Calculated properties

## Ca4OS3 in No. 31, +2.4% shear strain between [100] and [010]
HSE06 results
remark: without LO-TO splitting
highest phonon wavenumber at q = 0 (without LO–TO splitting): 378 cm-1

## SnSi4Ge2C in Pm, +1% biaxial strain in the (001) plane
PET-OMAD-S (machine-learned potential) results
remark: without LO-TO splitting
highest phonon wavenumber at q = 0 (without LO–TO splitting): 727 cm-1

## ordered In0.5Al1.5NAs in No. 156, +2.4% shear strain between [1-100] and [11-20]
PBEsol results
remark: without LO-TO splitting
highest phonon wavenumber at q = 0 (without LO–TO splitting): 667 cm-1

## antifluorite Mg2C
PBEsol+SOC results
remark: without LO-TO splitting
highest phonon wavenumber at q = 0 (without LO–TO splitting): 406 cm-1

## L12 TiPt3 in Pm-3m, +2% uniaxial strain along [111]
PBEsol results
remark: without LO-TO splitting
highest phonon wavenumber at q = 0 (without LO–TO splitting): 182 cm-1

## ordered Cd0.25Zn0.75Se0.25Te0.75 in No. 160, at 4 GPa
PBEsol results
remark: without LO-TO splitting
highest phonon wavenumber at q = 0 (without LO–TO splitting): 239 cm-1

## W2IrNi in No. 25, +1.5% uniaxial strain along [100]
PBEsol results
remark: without LO-TO splitting
highest phonon wavenumber at q = 0 (without LO–TO splitting): 229 cm-1

## infinite-layer CaCuO2, -2% uniaxial strain along [100]
SevenNet-0 (machine-learned potential) results
remark: without LO-TO splitting
highest phonon wavenumber at q = 0 (without LO–TO splitting): 611 cm-1
observed: CaCuO2 (infinite-layer, P4/mmm): highest zone-centre phonon 573 cm⁻¹ (film, 300 K, infrared reflectivity)